Computed values

Calculations on hexagonal Ca2Ag8ZnHg in P-6m2 with PBEsol yield a density of states within about 0.4 eV of the Fermi level of 0.379 states/eV per atom, a shear modulus (Hill average) of 30.89 GPa, a Young's modulus (Hill average) of 82.17 GPa, an elastic constant C11 of 118.2 GPa, an elastic constant C12 of 56.02 GPa and an elastic constant C13 of 58.09 GPa.
Calculations on orthorhombic HfRhPtPd in Pmmm with LDA yield a density of states within about 0.2 eV of the Fermi level of 0.758 states/eV per atom and a mean Fermi velocity of 3.309 10⁵ m/s.
Calculations on cubic Cs2KCuF6 in Fm-3m (ε_biax = -0.8% in the (111) plane) with HSE12 yield a magnetic moment of 0.20 μB per atom.
With rigid-ion Morse (force field), we obtain for tetragonal Sn2SiGeO8 in I-4m2 a volume of 11.2 Å³ per atom.
With vdW-DF-C09, we obtain for rock-salt cadmium sulfide (+1.5% uniaxial deformation along [001]) (remark: without LO-TO splitting) a highest zone-center phonon of 167 cm⁻¹. Experimentally, CdS (F-43m) has a highest zone-centre phonon of 246 cm⁻¹ (film, 4.1 nm, 100 K, in situ resonant Raman).
Calculations on tetragonal Ca3Ga2O6 in I4/mmm (pressurized to 9 GPa) with evGW0@PBEsol yield a calculated band gap of 3.92 eV.
Calculations on Nb6VAl in Pm-3 with PBEsol (remark: without LO-TO splitting) yield a highest zone-center phonon of 309 cm⁻¹.
With r²SCAN, we obtain for orthorhombic Sc4YN5 in Immm (remark: without LO-TO splitting) a highest zone-center phonon of 650 cm⁻¹.
Calculations on BaSrLa2Pt8 in Immm (on the lattice of BaSrLa2Au8) with r²SCAN yield a density of states within about 0.4 eV of the Fermi level of 0.541 states/eV per atom.
Calculations on orthorhombic Ba4SbI4Cl in Immm with PBEsol yield a hole mass (harmonic mean over directions) of 0.581 m_e, a shear modulus (Hill average) of 9.05 GPa, a Young's modulus (Hill average) of 23.53 GPa, a highest zone-centre vibration of the computed cell of 126.7 cm⁻¹, a Poisson's ratio (Hill average) of 0.300 and a longitudinal speed of sound in a polycrystal of 2.624 km/s.
With HSE06, we obtain for Ca2InSbO6 in C2/m a calculated band gap of 3.89 eV. Experiment gives Ca2InSbO6 (P21/c) a band gap of 4.5 eV (powder, diffuse reflectance).
With LDA, we obtain for cubic PdIn in Pm-3m (-0.8% uniaxial deformation along [110]) a density of states within about 0.2 eV of the Fermi level of 0.344 states/eV per atom, a mean Fermi velocity of 10.10 10⁵ m/s, an energy relative to the unstrained cell of 0.194 meV/atom and a uniaxial stress, positive in tension of -0.694 GPa.
With r²SCAN+D4, we obtain for tetragonal arsenic oxychloride in P4/nmm a volume of 15.7 Å³ per atom.
Calculations on trigonal Hg2Zn2S3Se in P3m1 with PET-OMat-S (machine-learned potential) yield a volume of 24.3 Å³ per atom.
Calculations on orthorhombic CsMgAgSe2 in Cmme with r²SCAN+D3(BJ) (remark: without LO-TO splitting) yield a highest zone-center phonon of 351 cm⁻¹.
Calculations on orthorhombic PdNiSi2 in Pmn2_1 with r²SCAN yield a density of 6.849 g/cm³, a mean distance to the nearest neighbour of 2.337 Å, a lattice constant a of 3.395 Å, a lattice constant b of 5.380 Å, a lattice constant c of 5.874 Å and a mean distance from the Pd site to its 10 nearest neighbours of 2.586 Å.
With r²SCAN, we obtain for monoclinic K2HgSiS2Se2 in C2 a volume of 26.0 Å³ per atom.
With B1WC, we obtain for In4AlN5 in Imm2 (+1.2% uniaxial strain along [010]) a calculated band gap of 0.97 eV.
Calculations on tetragonal AuZn4 in I4/mmm with HSE06 (remark: doubtful: this method may have relaxed the cell to another structure than the given one) yield a density of states within about 0.2 eV of the Fermi level of 0.219 states/eV per atom.
With rVV10, we obtain for rhombohedral SnTi2Se6 in R-3 a calculated band gap of 0.00 eV.
With HSE06+BSE, we obtain for LiHf2N3 in P-3m1 a refractive index at 589 nm with excitons of 2.941.
Calculations on Sc4Ga2CN in P-3m1 with mBEEF yield a formation energy of -0.95 eV per atom.
Calculations on orthorhombic HfTiSi in Fmmm with PBEsol yield a longitudinal speed of sound in a polycrystal of 5.760 km/s, a transverse speed of sound in a polycrystal of 3.454 km/s and an elastic Debye temperature of 445.1 K.
With HSE06, we obtain for orthorhombic Ba2Sr2AsBiO in Imm2 a mean distance from Ba to its nearest neighbour of 2.896 Å.
With LDA, we obtain for cubic Sn3Ge5 in P-43m a volume of 25.9 Å³ per atom.
Calculations on GeSi5 in Imm2 (at 6 GPa) with r²SCAN (remark: without LO-TO splitting) yield a highest zone-center phonon of 542 cm⁻¹.
With HISS, we obtain for hexagonal Al2C in P6_3/mmc a calculated smallest direct gap of 1.377 eV.
With MACE-MPA-0 (machine-learned potential), we obtain for Sr2PdZn in R3m a lowest optical phonon at the zone centre (negative if imaginary) of 70.45 cm⁻¹.
With LDA, we obtain for HfGe2 in Fddd (on the lattice of TiGe2) a density of states within about 0.2 eV of the Fermi level of 0.284 states/eV per atom.
Calculations on TaRh5 in Cmmm with PBEsol yield a lowest optical phonon at the zone centre (negative if imaginary) of 134.5 cm⁻¹.
With MACE-MPA-0 (machine-learned potential), we obtain for tetragonal Y3Au2Zn in P4/mmm a volume of 23.3 Å³ per atom.
Calculations on tetragonal Pb3HgSe4 in P4/mmm with LDA yield a density of states within about 0.2 eV of the Fermi level of 0.166 states/eV per atom.